{"formula": "pyrite-type SiN₂", "case": "uniaxial [111] strain of +2%, laterally clamped", "xc": "N12", "remark": "without LO-TO splitting", "highest optical phonon frequency at Γ [cm⁻¹]": 1010}
{"formula": "PtCuAl₂", "sg": "Cm", "xc": "SevenNet-0 (machine-learned potential)", "remark": "without LO-TO splitting", "highest optical phonon frequency at Γ [cm⁻¹]": 351}
{"formula": "L12 Ni3Fe", "sg": "Pm-3m", "case": "-2% uniaxial strain along [110]", "xc": "PBEsol+DMFT", "maximum long-time d-shell magnetic moment in the paramagnetic phase [Bohr magnetons]": 2.537, "maximum equal-time d-shell moment [Bohr magnetons]": 2.753}
{"formula": "HfTaWMo", "sg": "Pmmm", "xc": "PET-MAD-S 1.6 (machine-learned potential)", "mean atomic volume [Å³ per atom]": 17.5}
{"formula": "Nb₁₀SnPb", "sg": "C2/m", "xc": "PET-OMAD-S (machine-learned potential)", "remark": "without LO-TO splitting", "highest optical phonon frequency at Γ [cm⁻¹]": 229}
{"formula": "CaSiP₂O₈", "sg": "C2/m", "xc": "r2SCAN+D3(BJ)-ATM", "electron effective mass [m₀]": 0.53}
{"formula": "CuPN2", "sg": "I-42d", "case": "+0.8% uniaxial strain along [001]", "xc": "PBEsol", "calculated bandgap energy [eV]": 1.81}
{"formula": "ZrTa₂C₂", "sg": "Immm", "xc": "r2SCAN", "formation enthalpy [eV/atom]": -0.82}
{"formula": "CsZn₄P₃", "sg": "P4/mmm", "case": "+2.4% strain applied along the [001] axis", "xc": "PBEsol", "remark": "without LO-TO splitting", "highest optical phonon frequency at Γ [cm⁻¹]": 318}
{"formula": "GaAl₃SeTe₅", "sg": "Pm", "xc": "rVV10", "mean atomic volume [Å³ per atom]": 30.1}
{"formula": "NbBSe", "sg": "R3̄m", "xc": "rVV10", "remark": "without LO-TO splitting", "highest optical phonon frequency at Γ [cm⁻¹]": 624}
{"formula": "Pd2AgAl", "sg": "P4/mmm", "xc": "HSE06", "C13 [GPa]": 116.0, "C33 [GPa]": 165.7, "C44 [GPa]": 70.02, "Poisson's ratio (Hill)": 0.338, "polycrystalline longitudinal sound velocity [km s⁻¹]": 4.588, "transverse elastic wave velocity in the polycrystal [km s⁻¹]": 2.272}
{"formula": "Ga₄AlP₂As₃", "sg": "R3m", "case": "(0001) in-plane biaxial strain of -3%", "xc": "PBEsol", "lowest zone-centre optic mode frequency (negative when imaginary) [cm⁻¹]": 43.74}
{"formula": "AgZn2GaO4", "sg": "I-42m", "xc": "SevenNet-0 (machine-learned potential)", "bulk modulus [GPa]": 118}
{"formula": "ScCu3", "sg": "Fm-3m", "case": "on the lattice of ScZn3", "xc": "r2SCAN", "average DOS within approximately ±0.2 eV of the Fermi level [states/eV per atom]": 0.628, "average Fermi velocity [10⁵ m/s]": 5.482}
{"formula": "Al₃InS₂Se₄", "sg": "P1", "xc": "PBEsol", "mean atomic volume [Å³ per atom]": 24.6}
{"formula": "TiPS", "sg": "P4/nmm", "xc": "PBEsol", "ρ(300 K) [uOhm cm]": 44.8}
{"formula": "β-Li₃Sb", "case": "strained +2.4% in shear between [110] and [001]", "xc": "r2SCAN", "calculated direct gap E_g,dir [eV]": 2.862, "expt.": "Li3Sb (Fm-3m): smallest direct gap = 3.1 eV (film, optical)"}
{"formula": "AlB2-type YB2", "sg": "P6/mmm", "xc": "r2SCAN", "a-axis length [Å]": 3.300, "length of lattice vector c [Å]": 3.864, "crystal density [g/cm3]": 5.037, "avg. NN distance r_NN [Å]": 2.174, "mean bond length at the Y site for 12-fold coordination [Å]": 2.713, "expt.": "a = 3.304, c = 3.846 Å (AlB2 type), density = 5.07 g/cm³ (AlB2 type, X-ray density)"}
{"formula": "CsRbSr₂As₂", "sg": "P4mm", "xc": "PBEsol", "formation enthalpy [eV/atom]": -0.79}
{"formula": "K₂PbZnF₆", "sg": "Fm3̄m", "xc": "DD-r2SCANH", "calculated direct gap E_g,dir [eV]": 8.450}
{"formula": "InAsO₂", "sg": "R3̄m", "xc": "optB86b-vdW", "mean atomic volume [Å³ per atom]": 14.8}
{"formula": "Zn₄SSe₃", "sg": "Cm", "xc": "GW (G0W0@HSE06)", "calculated bandgap energy [eV]": 3.08}
{"formula": "CsH₂N", "sg": "P1", "xc": "DD-RSH-CAM", "calculated bandgap energy [eV]": 4.91}
{"formula": "Al₂AsSb", "sg": "R3m", "case": "+1% strain applied along the [0001] axis", "xc": "TPSSh", "calculated direct gap E_g,dir [eV]": 1.160}
{"formula": "CdAl₄As₄S", "sg": "R3m", "case": "(101̄0) in-plane biaxial strain of +0.5%", "xc": "PBEsol", "a-axis length [Å]": 4.018, "length of lattice vector c [Å]": 49.72, "crystal density [g/cm3]": 3.940, "avg. NN distance r_NN [Å]": 2.432, "shortest bond length from Cd to its first coordination sphere [Å]": 2.557, "d_max from Cd to its first coordination shell [Å]": 2.576}
{"formula": "TiNbGe2Si2", "sg": "C2", "xc": "MS-B86bl", "formation enthalpy [eV/atom]": -0.47}
{"formula": "La₃CoSn", "sg": "Pm3̄m", "xc": "HSE06", "remark": "without LO-TO splitting", "highest optical phonon frequency at Γ [cm⁻¹]": 124}
{"formula": "ScAlN2", "sg": "R-3m", "case": "+1% biaxial strain in the (0001) plane", "xc": "PBEsol", "ΔE vs. the undeformed cell [meV atom⁻¹]": 3.221, "average of the two in-plane principal stresses (tension taken as positive) [GPa]": 5.448}
{"formula": "B₇N₆Sb", "sg": "R3m", "xc": "mBEEF", "average DOS within approximately ±0.4 eV of the Fermi level [states/eV per atom]": 0.059}
{"formula": "CaIn₂P₂", "sg": "R3̄m", "xc": "r2SCAN", "formation enthalpy [eV/atom]": -0.77}
{"formula": "Mn₂SnS₄", "sg": "Cmmm", "case": "strained +0.75% in shear between [010] and [100]", "xc": "OFR2", "total magnetic moment per atom [μB/atom]": 0.00}